PBE run on Ga2Al2N3P (space group #8), +2.4% uniaxial strain parallel to [010] finished: cell parameter a = 12.26 Å, unit cell dimension b = 3.437 Å, lattice parameter c = 5.754 Å, density = 4.073 g/cm^3, average nearest-neighbor distance ⟨d_NN⟩ = 1.995 Å, shortest center-to-vertex distance in the Ga coordination polyhedron = 2.011 Å
PBE run on ordered Zn0.5Cd0.5PS3, isolated sheet, biaxially strained in plane by -2% finished: IP = 6.09 eV
PBEsol run on anatase TiO2 (space group I41/amd), at 6 GPa finished: cell parameter a = 3.758 Å, lattice parameter c = 9.335 Å, density = 4.024 g/cm^3, average nearest-neighbor distance ⟨d_NN⟩ = 1.915 Å, shortest center-to-vertex distance in the Ti coordination polyhedron = 1.915 Å, maximum distance from Ti to its first-shell neighbors = 1.966 Å [lab value: TiO2 (I41/amd) at ambient pressure: a = 3.785, c = 9.494 Å (powder XRD); TiO2 (anatase, I41/amd) at ambient pressure: density = 3.9 g/cm³ (specific gravity)]
PBEsol run on AlCu (space group #166), under biaxial strain of -1% in the (0001) plane finished: computed bandgap energy = 0.00 eV [lab value: unstrained AlCu (body-centered orthorhombic): band gap = 0 eV (metallic, no gap)]
PBE run on MnSbS2Br (space group #12), alternating spin-up and spin-down (001) planes finished: computed bandgap energy = 0.65 eV
PBE run on zinc-blende CdS (space group F-43m), +3% biaxial strain in the (001) plane, other dimensions held (remark: doubtful) finished: orientationally averaged electronic relative permittivity ε_r,∞ = 6.423, orientationally averaged refractive index in the long-wavelength limit = 2.534 [lab value: unstrained CdS (hawleyite, F-43m): refractive index = 2.5 (at 589 nm); unstrained CdS (zincblende, F-43m): electronic permittivity = 5.27]
PET-OMat-S (machine-learned potential) run on V6O7F5 (space group #38), 60% unlike-species pairs, Amm2 ordering finished: V/N = 11.5 Å3/atom
B3LYP run on BiSb3Se3Te3 (space group R3m), -1.6% uniaxial strain along [100] finished: computed bandgap energy = 0.95 eV
LDA run on B3N2P (space group #8), +1.2% uniaxial strain parallel to [010] finished: conduction-band effective mass = 0.47 m0
PBE run on VMn5As4 (space group #36) finished: cell parameter a = 3.486 Å, unit cell dimension b = 13.05 Å, lattice parameter c = 12.80 Å
PBEsol run on ordered AlP0.2As0.8 (space group #119) (remark: doubtful) finished: conduction-band effective mass = 0.34 m0
rev-vdW-DF2 run on NbSi3C2Ge2 (space group P3m1) finished: V/N = 14.6 Å3/atom
CHGNet 0.3.0 (machine-learned potential) run on AuGa2 (space group Fm-3m) finished: longitudinal sound speed in the polycrystalline material = 2.850 km/s, isotropic aggregate V_S = 0.640 km/s, Debye temperature from elastic constants = 80.20 K [lab value: Debye temperature = 192 K (calorimetric, specific heat at 1.4-4.2 K)]
PBEsol run on LiAu (space group R-3m) finished: density of states within about 0.2 eV of the Fermi energy = 0.298 states/eV per atom, mean Fermi velocity ⟨v_F⟩ = 9.887 10⁵ m/s, total energy with respect to the CsCl structure type = 121.1 meV per atom
HSE06@PBE run on HgO (space group #154) finished: computed bandgap energy = 2.19 eV [lab value: HgO (Pnma): band gap = 2.2 eV]
SevenNet-0 (machine-learned potential) run on Sn2Si4C5Ge (space group #156), under biaxial strain of +1.2% in the (10-10) plane finished: V/N = 14.1 Å3/atom